First-principles data

Q: What does MACE-MPA-0 (machine-learned potential) give for cubic ordered Mg0.5Zn0.5Lu in Fm-3m?
A: The shear modulus (Hill average) is 28.04 GPa, the Young's modulus (Hill average) is 70.63 GPa, the elastic constant C11 is 70.25 GPa, the elastic constant C12 is 38.28 GPa, the elastic constant C44 is 40.84 GPa and the Poisson's ratio (Hill average) is 0.260.

Task: estimate the PET-OMat-S (machine-learned potential) result for trigonal ordered Si0.4375Ge0.5625 in P3m1 (+2.4% uniaxial strain along [0001]).
Answer: energy relative to the unstrained cell 5.914 meV/atom and uniaxial stress, positive in tension 3.537 GPa

Q: What does BEEF-vdW give for tellurantimony (Sb2Te3) (+2.4% shear strain between [11-20] and [0001])?
A: The calculated smallest direct gap is 0.246 eV.

Task: estimate the MACE-MPA-0 (machine-learned potential) result for Mo3Co in Pm-3n (on the lattice of Mo3Al) (remark: without LO-TO splitting).
Answer: highest zone-center phonon frequency 204 cm⁻¹

As measured, unstrained Zr3N4 (I-43d) has a volume of 10.94 Å³/atom (diffraction).
Task: estimate the DFT-r2SCAN result for c-Zr3N4 (+1% biaxial strain in the (001) plane).
Answer: volume 11.3 Å³ per atom

In the lab, Ge (P43212) shows a volume of 20.45 Å³/atom (diffraction).
Q: What does GFN1-xTB (tight binding) give for Ge-III?
A: The volume is 22.4 Å³ per atom.

Q: What does DFT-r2SCAN give for tetragonal ZnNi2Pd in P4/mmm (remark: doubtful)?
A: The mean Fermi velocity is 3.620 10⁵ m/s.

Q: What does DFT-r2SCAN give for triclinic Zn3Be3Te4Se2 in P1?
A: The static dielectric constant is 9.3.

Task: estimate the rSCAN result for tetragonal Rb2SeBr4 in I4/mmm (+2% biaxial strain in the (110) plane).
Answer: volume 39.3 Å³ per atom

Q: What does r2SCAN+SOC give for tetragonal SnIn2AgAu2 in P-4m2?
A: The density of states within about 0.2 eV of the Fermi level is 0.346 states/eV per atom.

Q: What does rVV10 give for trigonal Hf2VS3Se3 in P3m1?
A: The bulk modulus is 39 GPa.

Task: estimate the DFT-PBEsol result for orthorhombic ordered Ga0.25Al0.75P0.25As0.75 in Amm2 (-1.5% biaxial strain in the (001) plane).
Answer: lowest optical phonon at the zone centre (negative if imaginary) 66.76 cm⁻¹, mean lattice thermal conductivity at 300 K 36.25 W/(m K) and mean lattice thermal conductivity at 300 K with a single isotope of each element 36.70 W/(m K)

Task: estimate the DD-r2SCANH result for trigonal MgAs2O6 in P-31m (-2.4% uniaxial strain along [11-20]).
Answer: calculated smallest direct gap 7.481 eV

Task: estimate the evGW0@r2SCAN result for rhombohedral CaPdF6 in R-3.
Answer: calculated band gap 6.80 eV

Task: estimate the EAM (force field) result for Cu3Au-type Ni3Pt.
Answer: lowest optical phonon at the zone centre (negative if imaginary) 153.7 cm⁻¹

Q: What does DFT-PBEsol give for hexagonal Al9Pt2Sr in P6/mmm?
A: The density of states within about 0.4 eV of the Fermi level is 0.367 states/eV per atom, the shear modulus (Hill average) is 41.18 GPa, the Young's modulus (Hill average) is 106.7 GPa, the elastic constant C11 is 157.2 GPa, the elastic constant C12 is 90.25 GPa and the elastic constant C13 is 45.94 GPa.

Q: What does DFT (LDA) give for rhombohedral ordered Na0.8Li0.2I in R-3m?
A: The calculated smallest direct gap is 3.421 eV.

Q: What does BEEF-vdW give for tetragonal Cu8Ir in I4/mmm?
A: The formation energy is 0.04 eV per atom.

Q: What does r2SCAN+D4 give for Bi3O4I in P4/mmm?
A: The formation energy is -1.31 eV per atom.

Q: What does DFT-PBEsol give for BaSrZnO2Br2 in Cm?
A: The mean electronic relative permittivity is 3.899 and the long-wavelength refractive index (mean over directions) is 1.974.

Task: estimate the vdW-DF-cx result for tetragonal SnIn in I4_1/amd.
Answer: volume 27.1 Å³ per atom

Q: What does rVV10 give for Cu7AgS4 in Cm?
A: The volume is 15.9 Å³ per atom.

Task: estimate the PET-OMat-S (machine-learned potential) result for tetragonal La2PSe in P4/mmm (remark: without LO-TO splitting).
Answer: highest zone-center phonon frequency 212 cm⁻¹

In the lab, NbGe2 (P6222) shows a resistivity of 118 μΩ cm (polycrystal, hot-pressed).
Q: What does DFT-r2SCAN give for NbGe2 in Fddd?
A: The resistivity at 300 K is 43.6 μΩ cm.